[rVV10] BiOI (space group C2/m, monoclinic) (remark: without LO-TO splitting): highest-frequency Γ mode without LO–TO splitting = 471 1/cm
[MS0] TiHfN (space group Cmmm, orthorhombic): mean atomic volume = 13.7 Å^3/atom
[PET-OMAD-S (machine-learned potential)] C2Si3 (space group Cm): mean atomic volume = 11.7 Å^3/atom
[r2SCAN] α-PbO2, -1% uniaxial strain along [100]: first-shell O bond distance (max.) = 2.230 Å, average lateral strain = 0.467 %
[MS2] Au2YSi2 (space group I4/mmm, tetragonal): DOS near EF (about ±0.2 eV) = 0.227 states/eV per atom
[HSE06+D3] PS (space group C2/c, monoclinic), at 2 GPa: length of lattice vector a = 9.452 Å, lattice constant b = 8.649 Å, lattice parameter c = 8.492 Å, calculated density = 2.484 g/cc, average nearest-neighbor distance = 2.090 Å, shortest P–neighbor distance in the first coordination shell = 2.087 Å; vs observed: PS (α, C2/c) at ambient pressure: density 2.26 g/cm³; PS (C2/c): a = 9.771, b = 9.047, c = 8.746 Å (X-ray diffraction, on the paper's own axes)
[r2SCAN] CsRb2AgF4 (space group Imm2): length of lattice vector a = 3.812 Å, lattice constant b = 6.752 Å, lattice parameter c = 13.60 Å, calculated density = 4.629 g/cc, average nearest-neighbor distance = 2.524 Å
[PET-MAD-S 1.6 (machine-learned potential)] AgBa2LiSb2 (space group P-6m2, hexagonal): bulk elastic modulus = 37 GPa